compound, symmetry, method, result, observed
Ca2Cl3O2, "C2/m, no. 12", r²SCAN, density of states within about 0.2 eV of the Fermi level 0.632 states/eV per atom, -
As3B5N2, "R3m, no. 160", PBEsol, density of states within about 0.2 eV of the Fermi level 0.040 states/eV per atom, -
B27 BFe, -, PBEsol, density of states within about 0.2 eV of the Fermi level 0.787 states/eV per atom; spin polarisation near the Fermi level -77.39 %; largest spin moment on one atom 1.160 μB, "ordered moment 1.1 μB (for Fe, 4 K, magnetisation)"
Ag2LaY, "P4/mmm, no. 123", HSE06, density of states within about 0.2 eV of the Fermi level 0.620 states/eV per atom; mean Fermi velocity 5.518 10⁵ m/s, -